Calculated properties

| formula | space group | case | theory | remark | highest zone-center phonon frequency [cm⁻¹] | measured |
|---|---|---|---|---|---|---|
| Nb2TaRe | P2/m | - | MACE-MPA-0 (machine-learned potential) | without LO-TO splitting | 248 | - |
| Ba<sub>2</sub>ScTaO<sub>6</sub> | P4/mmm | -1.2% equibiaxial strain in (001) | r²SCAN | without LO-TO splitting | 738 | - |
| Cd<sub>2</sub>ZnTe<sub>3</sub> | Cm | - | Stillinger-Weber (force field) | without LO-TO splitting | 259 | - |
| B<sub>2</sub>NP | R3m | - | PET-MAD-S 1.6 (machine-learned potential) | without LO-TO splitting | 1008 | - |
| 2H-WSSe | P6<sub>3</sub>mc | [0001]–[11-20] shear strain: +5.4% | PBE+D3(BJ) | without LO-TO splitting | 417 | WSSe (Janus 2H-type monolayer, P3m1): highest zone-centre phonon 420 cm⁻¹ (monolayer, 298 K, Raman) |
| NaBa<sub>6</sub>Sc | P-6m2 | - | PET-MAD-S 1.6 (machine-learned potential) | without LO-TO splitting | 110 | - |
| NiPtAg<sub>2</sub>Co<sub>4</sub> | P4/mmm | - | PET-OMat-S (machine-learned potential) | without LO-TO splitting | 260 | - |
| Ga2BAs3 | P3m1 | +2% biaxial strain in the (0001) plane, other dimensions held | r²SCAN | without LO-TO splitting | 632 | - |
| Ti<sub>2</sub>RhAl | P4/mmm | - | PET-OMat-S (machine-learned potential) | without LO-TO splitting | 306 | - |
| HfZn<sub>2</sub>Al | P4/mmm | - | PET-OMat-S (machine-learned potential) | without LO-TO splitting | 294 | - |
| beta-Sn | I41/amd | -1% biaxial strain in the (001) plane | PET-MAD-S 1.6 (machine-learned potential) | without LO-TO splitting | 122 | unstrained Sn (beta-Sn, body-centred tetragonal, I41/amd): highest zone-centre phonon 125.1 cm⁻¹ (300 K, Raman scattering) |
| WS<sub>3</sub> | Pm-3m | +3% equibiaxial strain in (001) | SevenNet-0 (machine-learned potential) | without LO-TO splitting | 274 | - |
| Fe5Co4Pt2Ni3 | P4mm | - | SevenNet-l3i5 (machine-learned potential) | doubtful: it relaxed to a cell whose proportions differ from the given one's by over 8%; without LO-TO splitting | 335 | - |
| VAl<sub>3</sub>O<sub>6</sub> | R3 | - | PET-OMat-S (machine-learned potential) | without LO-TO splitting | 694 | - |
| InS | Fm-3m | - | PET-OMat-S (machine-learned potential) | without LO-TO splitting | 113 | InS (Pnnm): highest zone-centre phonon 317.6 cm⁻¹ (single crystal, 300 K, Raman scattering) |
| Ga<sub>3</sub>NP<sub>2</sub> | P3m1 | - | LDA | without LO-TO splitting | 586 | - |
| monoclinic NaOH | P2<sub>1</sub>/m | +1% equibiaxial strain in (001) | r²SCAN | without LO-TO splitting | 3807 | - |
| Ga4TeSe2S | P3m1 | - | PBE+D3(BJ) | without LO-TO splitting | 317 | - |
| B2 TiRu | - | uniaxial strain ∥ [110]: +1.2% | PET-OMat-S (machine-learned potential) | without LO-TO splitting | 216 | - |
| WMoO6 | Amm2 | at 6 GPa | GGA-PBE | without LO-TO splitting | 982 | - |
| Cu<sub>3</sub>N | Pm-3m | - | r²SCAN | without LO-TO splitting | 675 | Cu3N (cubic anti-ReO3, Pm-3m): highest zone-centre phonon 629.1 cm⁻¹ (film, FTIR reflectivity and transmissivity) |
| 3R-MoS<sub>2</sub> | R3m | under an applied pressure of 2 GPa | GFN1-xTB (tight binding) | doubtful: it relaxed to a cell whose proportions differ from the given one's by over 8%; without LO-TO splitting | 410 | MoS2 (P63/mmc) at ambient pressure: highest zone-centre phonon 470 cm⁻¹ (300 K, infrared reflectivity) |
| Hg<sub>4</sub>ZnSeTe<sub>4</sub> | I-4 | - | GGA-PBEsol | without LO-TO splitting | 195 | - |
| BaTiIr<sub>6</sub>Si<sub>4</sub> | P6/mmm | - | MACE-MPA-0 (machine-learned potential) | without LO-TO splitting | 469 | - |
| MgSnN<sub>2</sub> | P3m1 | -3% equibiaxial strain in (0001) | GGA-PBE | without LO-TO splitting | 664 | - |
| cubic RbCdF<sub>3</sub> | - | at the lattice parameters of KCdF<sub>3</sub> | PET-MAD-S 1.6 (machine-learned potential) | without LO-TO splitting | 453 | - |
| HfTaWC<sub>3</sub> | C2/c | - | PET-MAD-S 1.6 (machine-learned potential) | without LO-TO splitting | 678 | - |
| TaAl | P4/mmm | - | PET-OMat-S (machine-learned potential) | without LO-TO splitting | 296 | - |
| CdZn<sub>2</sub>SeTe<sub>2</sub> | Cm | at the lattice parameters of CdZn<sub>2</sub>STe<sub>2</sub> | r²SCAN | without LO-TO splitting | 222 | - |
| rutile TiO<sub>2</sub> | P4<sub>2</sub>/mnm | +1% equibiaxial strain in (001) | revPBE | without LO-TO splitting | 739 | unstrained TiO2 (rutile, P42/mnm): highest zone-centre phonon 826 cm⁻¹ (single crystal, B2g mode) |
| ordered Cd<sub>0.5</sub>Zn<sub>0.5</sub>Se | P6<sub>3</sub>mc | - | PET-OMat-S (machine-learned potential) | without LO-TO splitting | 221 | - |
| CoPt2NiSi4 | Pm | - | SevenNet-l3i5 (machine-learned potential) | without LO-TO splitting | 361 | - |